Calculated properties

Calculations on Fe4O5 (Cmcm, No. 63) with r2SCAN0 yield a spin moment of Fe of 3.98 μB and a spin moment of O of 0.19 μB.
Calculations on SnP2S6 (R3) with vdW-DF2 yield a volume of 25 Å³/atom.
Calculations on Sn4Ba8S15 (Pca21, No. 29) with r2SCAN+rVV10 yield a volume of 29 Å³/atom.
Calculations on Th2S3 (Pnma, No. 62) with MS2 yield a formation energy of -2.0 eV/atom. As measured, it has a formation enthalpy of -258.6 kcal/mol (298 K, solution calorimetry).
Calculations on TlTaS3 (Pnma) with SCAN yield a lattice constant a of 9.323 Å, a lattice constant b of 3.504 Å and a lattice constant c of 14.438 Å. Measurements on it find a = 9.228, b = 3.503, c = 14.209 Å (diffraction, on the paper's own axes).
Calculations on beta-PbO2 (P42/mnm, No. 136) with r²SCAN yield a lattice constant a of 4.993 Å and a lattice constant c of 3.407 Å. Experiment gives it a = 4.931, c = 3.367 Å (plattnerite).
Calculations on CrP4 (C2/c, No. 15) with HSEsol yield a computed band gap of 0.8 eV.
With HSEsol, we obtain for NbBr5 (P-1, No. 2) a volume of 33 Å³/atom. In experiments on it, the volume is 30.28 Å³/atom (215 K, diffraction).
Calculations on Cd4P2I3 (Pbca, No. 61) (based on the r²SCAN-rVV10 crystal structure) with mTASK yield a computed band gap of 2.9 eV.
Calculations on Li3BO3 (P21/c, No. 14) with r2SCAN+D4 yield a lattice constant a of 3.226 Å, a lattice constant b of 9.118 Å, a lattice constant c of 8.247 Å and a cell angle β of 100.90 degrees.
Calculations on scheelite-type LuLiF4 with r2SCANh yield a volume of 11 Å³/atom.
Calculations on CsCl-type RhGd with r2SCAN+D3 yield a lattice constant a of 3.424 Å. When RhGd (Pm-3m) is measured, a = 3.443 Å (CsCl type).
Calculations on CdBi2S4 (C2/m, No. 12) with optB86b-vdW yield a formation energy of -0.5 eV/atom.
With LAK, we obtain for orthorhombic HfPbO3 (Pbam, No. 55) a volume of 14 Å³/atom. When it is measured, the volume is 14.12 Å³/atom (diffraction).
Calculations on sulvanite VCu3S4 (P-43m, No. 215) with PBEsol yield a lattice constant a of 5.317 Å. Measurements on it find a = 5.391 Å (X-ray diffraction).
With B3LYP, we obtain for ZnNd2BaO5 (I4/mcm, No. 140) (remark: of the electrons alone, at long wavelengths) a refractive index of 2.03 and a birefringence of 0.0146.
With HSE06+D3, we obtain for AuYGe (P63mc, No. 186) a volume of 20 Å³/atom. As measured, it has a volume of 20.52 Å³/atom (diffraction).
Calculations on Tl2CdSnSe4 (I-42m) with optB86b-vdW yield a volume of 28 Å³/atom.
Calculations on Nd10OSe14 (I41/acd) with r2SCAN+rVV10 yield a volume of 25 Å³/atom. Experimentally, it has a volume of 25.10 Å³/atom (293 K, diffraction).
Calculations on As2O5 (P212121, No. 19) with PET-MAD (a learned potential that was trained on r2SCAN), at its own relaxed structure and not DFT's yield a volume of 12 Å³/atom. As measured, As2O5 (P212121) has a volume of 12.07 Å³/atom (diffraction).
Calculations on atokite (SnPd3) with BLYP yield a lattice constant a of 4.129 Å. In the lab, it shows a = 3.978 Å (ordered Cu3Au type).
Calculations on 6H-ZnBa3Sb2O9 with HSE06 yield a computed least direct gap of 4.21 eV.
With BLYP, we obtain for B1 NbC a formation energy of -0.5 eV/atom. Experimentally, it has a formation enthalpy of -33 kcal/mol (NaCl type, 298 K).
Calculations on cubic CsPbCl3 (Pm-3m) (on the r2SCAN+rVV10 structure) with an optimally tuned hybrid with spin-orbit coupling yield a computed least direct gap of 2.35 eV.
With rVV10, we obtain for fluorite-type HgF2 a lattice constant a of 5.629 Å. When it is measured, a = 5.537 Å.
With PBEsol, we obtain for C1b NiMnSb a formation energy of -0.1 eV/atom.
Calculations on ZnEr2BaO5 (Pnma, No. 62) with r2SCAN+D4 yield a static dielectric constant of 18. Experiment gives it a static permittivity of 16.3 (ceramic, at 9.9 GHz).
Calculations on monoclinic WO3 (P21/c, No. 14) with r2SCAN+D4 yield a volume of 13 Å³/atom. When it is measured, the volume is 13.22 Å³/atom (diffraction).
With optB86b-vdW, we obtain for omega-WB2 a bulk modulus of 326 GPa. Experiment gives it a bulk modulus of 349 GPa (powder, ultrasonic).
With RPBE, we obtain for B1 LiCl a bulk modulus of 27 GPa. Measurements on it find a bulk modulus of 29.7 GPa (NaCl structure, 298 K, adiabatic).
Calculations on tetragonal SnO (based on the r²SCAN-rVV10 crystal structure) with RPA (remark: from white Sn) yield a formation energy of -1.4 eV/atom. In the lab, it shows a formation enthalpy of -280.7 kJ/mol (298 K).
With RPBE, we obtain for half-Heusler SnPtMn (F-43m, No. 216) a spin moment of Mn of 3.88 μB. As measured, it has an ordered moment of 3.52 μB (cubic half-Heusler, for Mn, 2 K, powder neutron diffraction).